Calculated properties

Within hybrid DFT (HSE06), Ag3PS4 (Pmn21) is found to have a computed smallest direct gap of 2.24 eV and a computed fundamental gap including spin–orbit effects of 2.24 eV. Experimentally, it has an optical gap of 2.43 eV (at room temperature, by diffuse reflectance) and a band gap of 2.43 eV (powder, diffuse reflectance).
Within AFQMC on cohesion (with the RPA's size correction), MoCa2O5 (C2, monoclinic) is found to have an atomisation energy per atom calculated with AFQMC of 5.68 eV/atom and a fraction of the cohesive energy due to electron correlation of 45 %.
Within hybrid DFT (HSE06), K2NaH2IO6·4H2O (P-1, triclinic) is found to have a computed smallest direct gap of 4.70 eV.
a CaSrP2(10-10) slab (P-62m, hexagonal) was studied in DFT (r2SCAN), where its surface energy per unit area equals 1.01 J/m².
La3Al5TaO14 (C2) was studied in DFT (r2SCAN), where its crystal density equals 5.43 g/cc, its energy above the lowest-energy combination of other phases equals 74 meV/atom and its E_coh per atom equals 6.76 eV/atom.
Within derived from the RPA on the spins' coupling (on r2SCAN+U's orbitals), TiCrBr6 (P-31c, trigonal) (remark: too small to rank the orders) is found to have a RPA energy of the ferromagnetic state relative to the most stable antiparallel order of 2.7 meV per magnetic atom.
Within DFT (r2SCAN), an AgLiO2(100) slab (P21/c, monoclinic) (remark: may be polar) is found to have a surface energy per unit area of 1.61 J/m².
Within DFT (r2SCAN), chalcopyrite CuAlSe2 (I-42d) is found to have an atomic volume of 21.6 A^3/atom. Experiment gives it a volume of 21.54 Å³/atom (diffraction).